DFT results

At the optB86b-vdW level, zinc-blende CuCl (space group F-43m) shows a theoretical lowest direct band-gap energy E_dir of 0.495 eV. As measured, it has a band gap of 3.4 eV (direct).

According to rSCAN, HfTiO₄ (space group P2₁2₁2) has a theoretical lowest direct band-gap energy E_dir of 3.055 eV.

At the PBEsol level, NbFeSb half-Heusler shows a theoretical lowest direct band-gap energy E_dir of 1.232 eV.

According to PBEsol, the (100) surface of HfO2 (space group Pca21) (5.2 Å film) has a theoretical lowest direct band-gap energy E_dir of 4.137 eV. In the lab, bulk HfO2 (phase not stated) shows a smallest direct gap of 5.9 eV.

According to HSE06+D3(BJ)-ATM, the (110) Sc₃InN₄ surface (space group P4/mmm) (6.8 Å thick film) has a theoretical lowest direct band-gap energy E_dir of 1.996 eV.

According to optB86b-vdW, Cd₃S₂Se (space group Imm2) has a theoretical lowest direct band-gap energy E_dir of 0.739 eV.

According to HSE06@PBE, the (100) surface of MgAs2O6 (space group P42/mnm) (4.5 Å film) has a theoretical lowest direct band-gap energy E_dir of 4.310 eV.

According to PBEsol+D3(BJ), a 2D form of BiSbSeTe₂ (space group R3m) (3L) has a theoretical lowest direct band-gap energy E_dir of 0.274 eV.

At the r2SCAN+rVV10 level, a 2D form of WSSe (space group P3̄m1) (3L) shows a theoretical lowest direct band-gap energy E_dir of 1.322 eV. In experiments on WSSe (alloy, P63/mmc), the optical gap is 1.77 eV (1 layer, micro-photoluminescence peak).

At the HSE06@PBE level, the (010) HfZrO₄ surface (space group P2₁/m) (5.4 Å thick film) shows a theoretical lowest direct band-gap energy E_dir of 5.110 eV.

At the HSE06@PBE level, the (010) SnGeTe₂ surface (space group Cm) (12.9 Å thick film) shows a theoretical lowest direct band-gap energy E_dir of 1.084 eV.

According to r²SCAN, zinc blende ZnTe has a theoretical lowest direct band-gap energy E_dir of 1.672 eV. As measured, it has a band gap of 2.25 eV (cubic, 300 K).